{"compound": "zinc-blende AlP", "system": "in the unit cell of GaP", "method": "mBJ", "computed smallest direct gap [eV]": 4.062, "experimental value": "unstrained AlP (zincblende, F-43m): smallest direct gap = 3.62 eV (298 K)"}
{"compound": "HfTiO4", "space_group": "I-4m2", "method": "RPBE", "computed smallest direct gap [eV]": 2.428}
{"compound": "wurtzite ZnS", "method": "GGA-PBEsol", "computed smallest direct gap [eV]": 2.151, "experimental value": "band gap = 3.91 eV (2H, 2 K, gap at Gamma)"}
{"compound": "ZnSnO2", "space_group": "P4mm", "method": "PBE0@PBE", "computed smallest direct gap [eV]": 3.142}
{"compound": "HfSn3O8", "space_group": "Pmmm", "system": "+2.25% shear strain between [100] and [001]", "method": "HSE06@PBE", "computed smallest direct gap [eV]": 3.042}
{"compound": "SiGe", "space_group": "I212121", "method": "HSE06@PBE", "computed smallest direct gap [eV]": 1.205}
{"compound": "O3-type NaCoO2", "method": "HSEsol", "computed smallest direct gap [eV]": 4.272}
{"compound": "Cs2RbInF6", "space_group": "Fm-3m", "system": "-1.5% uniaxial strain along [111]", "method": "r2SCAN meta-GGA", "computed smallest direct gap [eV]": 6.616}
{"compound": "GeSiO4", "space_group": "P-3m1", "method": "HSE06@PBE", "computed smallest direct gap [eV]": 5.559}
{"compound": "BiIn3Se3Te3", "system": "two-dimensional (2D) nanosheet", "method": "GGA-PBEsol", "remark": "doubtful: the gap is so narrow that the bands may be crossed or inverted", "computed smallest direct gap [eV]": 0.574}
{"compound": "Ge3CO8", "space_group": "Cmmm", "method": "HSE06@PBE", "computed smallest direct gap [eV]": 2.591}
{"compound": "Ba2TiSnO6", "space_group": "P4mm", "method": "HSEsol", "computed smallest direct gap [eV]": 4.266}
{"compound": "SnGeO4", "space_group": "Pnc2", "method": "LAK", "computed smallest direct gap [eV]": 2.271}
{"compound": "YInSc2Al2N6", "space_group": "C2", "system": "ε_[010] = +1.6%, uniaxial", "method": "HSE03", "computed smallest direct gap [eV]": 2.904}
{"compound": "YNbO4", "space_group": "P2/c", "method": "GGA-PBE", "computed smallest direct gap [eV]": 3.705, "experimental value": "YNbO4 (monoclinic fergusonite, C2/c): band gap = 4.56 eV (powder, 300 K, diffuse reflectance)"}
{"compound": "In3GaTe4", "space_group": "P3m1", "system": "(0001) in-plane biaxial strain of -2%", "method": "PBE+D3", "computed smallest direct gap [eV]": 0.359}
{"compound": "Pb5SSe4", "space_group": "R-3m", "method": "DFT-LDA", "computed smallest direct gap [eV]": 0.152}
{"compound": "LuBiAl2O6", "space_group": "P4/mmm", "method": "HSE06 hybrid DFT", "computed smallest direct gap [eV]": 4.208}
{"compound": "InGa3Se3S", "space_group": "P3m1", "system": "under +3% shear between [11-20] and [0001]", "method": "PBE0@PBE", "computed smallest direct gap [eV]": 1.951}
{"compound": "K2CdSiSe4", "space_group": "I-4", "system": "ε_[110] = +0.5%, uniaxial", "method": "HSEsol", "computed smallest direct gap [eV]": 2.827}
{"compound": "HfO2", "system": "two-dimensional (2D) nanosheet, +2.4% in-plane biaxial strain", "method": "WC", "computed smallest direct gap [eV]": 4.887}
{"compound": "ZrMoO5", "space_group": "Pm", "system": "(010) in-plane biaxial strain of -0.5%", "method": "GGA-PBE", "computed smallest direct gap [eV]": 1.168}
{"compound": "InGaS2", "system": "two-dimensional (2D) nanosheet, ΔL/L_0 = +3% along the in-plane direction orthogonal to a shortest lattice vector, other dimensions clamped", "method": "GGA-PBEsol", "computed smallest direct gap [eV]": 1.742}
{"compound": "MoSeTe", "space_group": "P-3m1", "system": "+2.4% biaxial strain in (0001), no Poisson relaxation", "method": "PBE0@PBE", "computed smallest direct gap [eV]": 2.215}